Simulation summary

[DFT-PBE] Zn5S2Se2Te (R3m), (11-20) facet, t_film = 8.1 Å: mean distance to the nearest neighbour = 2.374 Å, distance between the film's outermost nuclei = 7.101 Å, shortest distance between two atoms = 2.278 Å
[DFT-PBE] LiInTe2 (I4/mcm): hole mass (harmonic mean over directions) = 0.432 m_e
[WC] wurtzite BP, (10-10) facet, t_film = 13.8 Å: electron affinity = 4.27 eV
[DFT-r2SCAN] NiSi (Pmmn), (1 1 0) facet, t_film = 8.8 Å: work function = 4.86 eV; vs experiment: NiSi (Pnma): work function = 4.84 eV
[SevenNet-l3i5 (machine-learned potential)] PtCdPb (P4/nmm) (remark: without LO-TO splitting): highest zone-center phonon = 117 cm⁻¹
[DFT (LDA)] SnGe (P-6m2): volume = 27.6 Å³ per atom
[EAM (force field)] WCu5 (P6322), (10-10) surface, 7.8 Å film: surface energy = 2.06 J/m²
[WC] SnGeSi2O8 (Pm) (remark: doubtful: it includes the strain energy of another functional's geometry): formation energy = -2.14 eV per atom
[r2SCAN+D3(BJ)-ATM] ordered Sc0.75In0.25N (P4/mmm), (1 1 0) facet, t_film = 6.8 Å: surface energy = 1.43 J/m²
[DFT-r2SCAN] SrLaCuO4 (I4mm), (1 0 0) facet, t_film = 5.7 Å: computed band gap = 0.00 eV
[DFT-PBE] Ga3P2As (Imm2), (010) surface, 5.9 Å film: ionization energy = 5.13 eV
[DFT (LDA)] CdZnPF (P-6m2), (11-20) facet, t_film = 8.1 Å: electron affinity = 4.52 eV
[r2SCAN+rVV10] ordered Pd2Ge0.5Si0.5 (P-6): computed band gap = 0.00 eV
[PET-MAD-S 1.6 (machine-learned potential)] Al5PAs3Sb (R3m): lowest optical phonon at the zone centre (negative if imaginary) = 47.68 cm⁻¹
[DFT-PBE] Hf8C5 (R-3m), substitutional Ti on the Hf site (3-fold site), 1/16 substitution: lattice constant a = 6.548 Å, lattice constant c = 15.99 Å, mean distance from the doped site to its 3 nearest neighbours = 2.171 Å, change in volume per atom = -0.892 %
[DFT-r2SCAN] vacancy-ordered double perovskite Rb2PtCl6: volume = 27.5 Å³ per atom; vs experiment: volume = 26.82 Å³/atom (diffraction)
[DFT-PBEsol] MoGeSi (I4mm), (1 0 0) facet, t_film = 11.4 Å: density of states within about 0.2 eV of the Fermi level = 0.594 states/eV per atom
[DFT-PBE] WMoSi4 (P21/m), (010) surface, 4.5 Å film (remark: doubtful: it includes the strain energy of another functional's geometry): surface energy = 2.30 J/m²
[DFT-PBEsol] LaIrP (I41md): volume = 20.1 Å³ per atom
[DFT-r2SCAN] ordered Sc0.6In0.4N (C2/m), (1 0 0) facet, t_film = 4.6 Å: work function = 5.07 eV
[PET-MAD-S 1.6+D3(BJ) (machine-learned potential)] bct C (I4/mmm), (101) surface, 6.5 Å film, hydrogen-capped: surface energy relative to the bulk and H2 molecules = -0.396 J/m²
[DFT-PBEsol] Mn4Cu (R-3m): density of states within about 0.2 eV of the Fermi level = 1.070 states/eV per atom
[RPBE] hexagonal Ti3Sn, (0001) facet, t_film = 4.7 Å: density of states within about 0.2 eV of the Fermi level = 1.970 states/eV per atom
[LAK] calcite-type InBO3: formation energy = -2.41 eV per atom
[DFT-PBEsol] B1 GeC, (0 0 1) facet, t_film = 19.5 Å: density of states within about 0.2 eV of the Fermi level = 0.385 states/eV per atom
[LDA (VWN)] TiIrO4 (Cmmm), neutral Ti-on-Ir antisite, 24-site supercell: density of states within about 0.4 eV of the Fermi level = 0.337 states/eV per atom
[DFT-PBE] ordered Hf0.5Zr0.5Si (Pmn2_1), (1 0 0) facet, t_film = 7.5 Å: work function = 3.54 eV
[DFT-PBEsol] Mg2Zn3O5 (Cm), Al substituting for Zn (site 2 of 3), 16.7% Al: lattice constant a = 10.66 Å, lattice constant b = 3.236 Å, lattice constant c = 7.905 Å, mean distance from the doped site to its 4 nearest neighbours = 1.803 Å, change in volume per atom = 0.097 %
[DFT-PBE] Zn5S4Se (R3m): volume = 20.8 Å³ per atom
[DFT-PBEsol] Sr2CaF6 (P-3m1): computed smallest direct gap = 7.200 eV
[DFT-r2SCAN] AlCu (P6_3/mmc), substitutional Au on the Cu site, Au doping level: 5.56%: density of states within about 0.4 eV of the Fermi level = 0.213 states/eV per atom
[DFT-PBEsol] Hf2SiGeO8 (Immm): density = 7.621 g/cm³, mean distance to the nearest neighbour = 1.877 Å, lattice constant a = 6.010 Å, lattice constant b = 6.456 Å, lattice constant c = 6.578 Å, mean distance from Si to its 6 nearest neighbours = 1.842 Å